At the HISS level, K2LaTlI6 (R3) shows a theoretical smallest direct gap of 4.330 eV.
Experiment gives MgWO4 (P2/c) a band gap of 4.95 eV (77 K, excitation threshold of thermally stimulated luminescence). According to DFT-r2SCAN, MgWO4 (I4_1/a) has a theoretical smallest direct gap of 3.471 eV.